{"formula": "half-Heusler YNiBi", "sg": "F-43m", "case": "compare: mixture", "xc": "PBEsol against the same mixture", "PBEsol decomposition energy ΔE_decomp (compound minus competing-phase mixture) [meV atom⁻¹]": -89}
{"formula": "BaCdS2", "sg": "Pnma", "xc": "the Wannier-Mott model (on r2SCAN's masses and permittivity)", "Wannier-Mott exciton radius [Å]": 11.4, "exciton binding energy Eb (Wannier–Mott model) [eV]": 0.112}
{"formula": "Zr₂Pt₃AgSb₃", "sg": "Imm2, no. 44", "xc": "r2SCAN+rVV10", "conduction-band density of states effective mass [m₀]": 0.67, "effective electron mass mn* in the direction of lowest mass [m₀]": 0.57, "effective electron mass mn* in the direction of largest mass [m₀]": 1.45, "energy separation to the next conduction band at the CBM [eV]": 0.53, "hole density-of-states effective mass [m₀]": 0.60, "hole effective mass in the lightest direction [m₀]": 0.15}
{"formula": "Tl₂Ba₃I₈", "sg": "C2, no. 5", "xc": "DFT-r2SCAN", "formation energy from the elements [eV per atom]": -1.66}
{"formula": "ScRh(BO3)2", "sg": "R-3", "xc": "r2SCAN+rVV10", "formation energy from the elements [eV per atom]": -2.55}
{"formula": "wurtzite magnesium selenide", "sg": "P6₃mc, no. 186", "xc": "r2SCAN+rVV10", "hydrostatic piezoelectric coefficient dh [pC/N]": 0.7, "minimum principal piezoelectric strain coefficient for a field along the polar axis [pC/N]": -5.2, "highest piezoelectric charge constant in shear [pC/N]": 14.8, "max. thickness-shear k² [%]": 6.7}
{"formula": "CuS2", "sg": "Pa-3", "xc": "DFT-r2SCAN", "volume [A^3/atom]": 16.1, "expt.": "volume 16.17 Å³/atom (diffraction)"}
{"formula": "CuHgSeBr", "sg": "Pmma", "xc": "r2SCAN+D4", "volume [A^3/atom]": 25.6, "expt.": "volume 25.45 Å³/atom (diffraction)"}